First-principles data

DFT-r2SCAN predicts that Fe2P-type Mn2P (space group P-62m) has an energy gain of noncollinear order over the lowest collinear state of 12.1 meV per magnetic atom, an energy gain of noncollinear order at fixed geometry of 18.1 meV per magnetic atom, an E(trial's own order) − E(lowest order found, collinear or not) of 12.1 meV per magnetic atom and a stabilization energy of the lowest collinear or noncollinear state relative to the ferromagnet of 38 meV per magnetic atom. DFT-PBE predicts that PtScSn (space group P-62c) has a net spin moment of 0.00 μB per atom. DFT-r2SCAN predicts that B₂Ir₂Th (space group Fddd) has a formation energy from the elements of -0.81 eV per atom. DFT-PBE gives LaMgSi (space group P4/nmm) a theoretical energy band gap of 0.00 eV. r2SCAN+U gives CaNiO₆Si₂ (space group C2/c) an average volume per atom of 10.9 A^3/atom. Experimentally, CaNiO6Si2 (C2/c) has a volume of 10.88 Å³/atom (diffraction). DFT-r2SCAN gives LaNi₄Pt₆Sr (space group P6/mmm) a net spin moment of 0.01 μB per atom. DFT-r2SCAN predicts that Al₂OsSi₂W (space group P4/mmm) has a G-modulus of 163.4 GPa and a Young's modulus of 392 GPa. HSEsol gives BaBr₄K₂ (space group I-42d) a net spin moment of 0.00 μB per atom. HSE06 with spin-orbit coupling predicts that LuO₄Rb₂Y (space group P-3m1) has a difference between the direct and fundamental band gaps (HSE06+SOC) of 0.00 eV and a decrease in the HSE06 bandgap on including SOC of 0.05 eV. DFT-HSE06 gives Ni(OH)2 (space group Pmn21) an average volume per atom of 7.5 A^3/atom. In experiments on Ni(OH)2 (P-3m1), the volume is 7.80 Å³/atom (293 K, diffraction). r2SCAN+U gives F₄NiRb (space group P2₁/c) a formation energy from the elements of -2.35 eV per atom. r2SCAN+rVV10 predicts that rubidium tin iodide (space group P2₁3) has an average volume per atom of 49.5 A^3/atom. Experimentally, RbSnI3 (Pnma) has a volume of 41.84 Å³/atom (diffraction). r2SCAN+U gives F₅OTcV (space group P2/c) a D_calc of 4.17 g/cm3. r2SCAN+rVV10 gives BaP₄ (space group P4₂/nmc) a net spin moment of 0.00 μB per atom. r2SCAN+rVV10 predicts that LaCuCdAs2 (space group P3m1) has a theoretical minimum direct band gap of 1.00 eV. DFT-r2SCAN gives Nb₃NiS₆ (space group P6₃22) an average volume per atom of 17.4 A^3/atom. Measurements on it find a volume of 17.12 Å³/atom (diffraction). DFT-PBE gives Be2(HSO4)2(SO4) (space group P1) a D_calc of 2.11 g/cm3 and a cohesive energy of 4.63 eV per atom. DFT-r2SCAN gives CaPt (space group Cmcm) (NM calculation) an average volume per atom of 22.8 A^3/atom. r2SCAN+rVV10 predicts that CGdI (space group C2/m) has an average volume per atom of 25.1 A^3/atom. r2SCANh predicts that BaCuS₃Y (space group Cmcm) has a net spin moment of 0.00 μB per atom. DFT-r2SCAN predicts that Cu₅Na₂S₅ (space group P6₃/mmc) has a net spin moment of 0.00 μB per atom. DFT-PBE predicts that Li3IrO4 (space group P2/c) has a largest atomic magnetic moment of 0.73 μB, a saturation magnetization of 0.00 T, a Fermi-level spin polarization magnitude of 0.0 % and a lowest energy among non-FM spin configurations, referenced to FM of -9 meV per magnetic atom. r2SCAN+rVV10 predicts that mercury indium selenide (space group P3m1) has an average volume per atom of 28.0 A^3/atom. When HgIn2Se4 (I-4) is measured, the volume is 28.00 Å³/atom (diffraction). DFT-HSE06 gives defect chalcopyrite Al₂HgS₄ a theoretical energy band gap of 3.13 eV. r2SCAN+rVV10 predicts that CsRbNaP (space group F-43m) has an average volume per atom of 31.3 A^3/atom. DFT-PBE gives FeKO₄Se (space group P1) a formation energy from the elements of -1.20 eV per atom. r2SCANh predicts that Cl₆KMgY (space group P312) has a theoretical energy band gap of 6.16 eV. DFT-r2SCAN gives AuCl₄PdRb (space group P-1) a net spin moment of 0.00 μB per atom. r2SCAN+rVV10 predicts that cubic nitrogen dioxide (space group Im-3) has a formation energy from the elements of -0.23 eV per atom. DFT-r2SCAN gives CsKTl2F6 (space group F-43m) (no spin) a formation energy from the elements of -2.39 eV per atom. DFT-r2SCAN predicts that H₇Hf₄ (space group P-43m) has a D_calc of 11.63 g/cm3, an energy above the convex hull of competing phases of 3 meV atom⁻¹, a cohesive energy of 4.32 eV per atom and a DOS at EF of 0.28 per eV per atom. DFT-r2SCAN predicts that I₅La₄Pb (space group C2/m) has a net spin moment of 0.00 μB per atom.